When Ge2MnNiSr in I-4m2, No. 119 (-1% biaxial strain parallel to (110)) is calculated with GAM (remark: doubtful), the volume is 19.3 Å³ per atom.

When Al4Cu3Ru in Cmmm, No. 65 is calculated with r²SCAN, the volume is 13.0 Å³ per atom.

When GePtS3Se in Pm is calculated with vdW-DF-cx, the volume is 19.9 Å³ per atom.

We ran r²SCAN+rVV10 on SSb2Te2 in P2/m, No. 10 (-2% uniaxial deformation along [010]) and found that its volume is 30.0 Å³ per atom.

We ran HSE on BeHgSe4Si in I-4, No. 82 and found that its volume is 23.6 Å³ per atom.

When Al2BaO6Ti in I-42m, No. 121 is calculated with r²SCAN, the volume is 10.5 Å³ per atom.

When NaNbO3 in Pm-3m, No. 221 (at a pressure of 4 GPa) is calculated with r²SCAN, the volume is 12.1 Å³ per atom. Experiment gives NaNbO3 (Pm-3m) at ambient pressure a volume of 12.24 Å³/atom (diffraction).

We ran GGA-PBEsol on Ag2Mg3P2S in P4/mmm, No. 123 (at a pressure of 16 GPa) and found that its volume is 15.3 Å³ per atom.

When Ca2MgNi4Sn3 in P-4m2, No. 115 is calculated with GGA-PBEsol, the volume is 19.1 Å³ per atom.

When CoMo2 in I4/mcm, No. 140 (-0.75% uniaxial deformation along [110]) is calculated with r²SCAN, the volume is 13.8 Å³ per atom.

When Ag3CuSe2 in R32, No. 155 (-0.5% biaxial strain parallel to (11-20)) is calculated with HSE03, the volume is 21.5 Å³ per atom.

When F6In2MoNa in P4/mmm, No. 123 (P4/mmm configuration, 33% heteroatomic pairs) is calculated with GGA-PBEsol, the volume is 15.6 Å³ per atom.

We ran GGA-PBEsol on Ag2Cl6InLi in R3, No. 146 and found that its volume is 21.9 Å³ per atom.

When Na2O in Fd-3m, No. 227 is calculated with GGA-PBEsol, the volume is 40.9 Å³ per atom. As measured, Na2O (Fm-3m) has a volume of 14.25 Å³/atom (diffraction).

When Al2Co2IrMn2Pd in Imma, No. 74 is calculated with SevenNet-l3i5 (machine-learned potential), the volume is 13.2 Å³ per atom.

We ran MACE-MPA-0 (machine-learned potential) on AuPd2SnBi in P3m1 and found that its volume is 23.9 Å³ per atom.

We ran r²SCAN on Sr4Sn3Si in Pmm2 (-1.5% uniaxial strain along [001]) and found that its volume is 32.9 Å³ per atom.

We ran SevenNet-l3i5 (machine-learned potential) on Cu2GeMgTe4 in Amm2, No. 38 and found that its volume is 29.7 Å³ per atom.

When ordered WSe1.25S0.75 in Cm, No. 8 (-1.5% uniaxial deformation along [010]) is calculated with r²SCAN+D3(BJ), the volume is 19.4 Å³ per atom.

When C6H2B2Cl2O4 in P-1 is calculated with vdW-DF2, the volume is 13.3 Å³ per atom. Measurements on it find a volume of 13.04 Å³/atom (100 K, diffraction).

We ran r²SCAN+rVV10 on S4Se4Sn3W in Pm, No. 6 and found that its volume is 24.3 Å³ per atom.

We ran SevenNet-0 (machine-learned potential) on AuNi6Pt in P4/mmm, No. 123 (-0.75% biaxial strain parallel to (001)) and found that its volume is 12.4 Å³ per atom.

We ran GGA-PBEsol on RuSiTi in Pnma, No. 62 and found that its volume is 14.2 Å³ per atom. Experiment gives RuSiTi (Ima2) a volume of 14.16 Å³/atom (diffraction).

When GaSe4Te4W4 in F-43m, No. 216 is calculated with MS1, the volume is 23.2 Å³ per atom.